At the LDA level, high tridymite (SiO2) shows a calculated smallest valence-to-conduction band gap at the same k-point of 6.695 eV. Experimentally, SiO2 (P42/mnm) has an optical gap of 8.75 eV (single crystal, 290 K, optical absorption threshold).
According to r2SCAN, Li7Sn2 in Cmmm (+0.5% uniaxial strain along [010]) has an a-axis lattice constant of 9.741 Å, a lattice constant b of 13.83 Å, a lattice constant c of 4.698 Å, a density of 3.001 g/cc, an average distance from each atom to its closest neighbor of 2.733 Å and a minimum first-shell coordination distance d_min of Sn of 2.818 Å. Measurements on Li7Sn2 (Cmmm) find a = 9.8, b = 13.8, c = 4.75 Å (diffraction, on the paper's own axes). Measurements on unstrained Li7Sn2 (orthorhombic, Cmmm) find a density of 2.99 g/cm³ (directly measured density).
At the HSE06 level, SnF2 in P41212 (uniaxially strained by -1.6% along [100]) (remark: doubtful: it includes the strain energy of another functional's geometry) shows a strain-induced change in total energy of -0.153 meV atom⁻¹.
At the PBE level, cubic double perovskite Sr2AlSbO6 (+2.25% strain along [110], no Poisson relaxation) shows a directional harmonic mean hole mass ⟨1/mh*⟩⁻¹ of 0.981 m0, a strain-induced change in total energy of 5.212 meV atom⁻¹ and a uniaxial stress (tension positive) of 6.333 GPa.
At the EAM (force field) level, Co2NiCu2 in P3m1 (uniaxially strained by -0.75% along [0001]) shows a V/N of 11.4 Å^3/atom.
At the HSE06@PBE level, InAlO3 in P63/mmc shows a calculated smallest valence-to-conduction band gap at the same k-point of 4.067 eV.
At the LDA level, SrAs2O6 in P-31m (under 2 GPa) shows a lowest Γ-point phonon frequency excluding acoustic modes (imaginary reported as negative) of 141.3 1/cm.
According to PBE, MnFePt6 in P4/mmm has a DOS within ~0.2 eV of EF of 0.835 states/eV per atom, a spin polarization near EF of 1.63 % and a largest atomic spin magnetic moment of 3.821 Bohr magnetons.
According to PBE, Si2GeSn in P3m1 (under 4 GPa) has an a-axis lattice constant of 4.030 Å, a lattice constant c of 6.677 Å, a density of 4.376 g/cc, an average distance from each atom to its closest neighbor of 2.409 Å, a minimum first-shell coordination distance d_min of Si of 2.337 Å and a longest Si bond length in the first coordination shell of 2.521 Å.
At the PET-MAD-S 1.6+D3(BJ) (machine-learned potential) level, Cs2Ca2Cl5Br in Cmmm shows an E_form of -2.65 eV per atom.
At the r2SCAN level, Ta2Nb2CN3 in P4/mmm shows a calculated electronic band gap of 0.00 eV.
At the PBE level, ilmenite NiTiO3 (+2.4% strain along [1-100], no Poisson relaxation) shows a net magnetic moment μ of 0.40 μB/atom. Experiment gives unstrained NiTiO3 (R-3) a saturation moment per atom of 0.446 μB (in a saturating field, 1.5 K, pulsed-field magnetisation).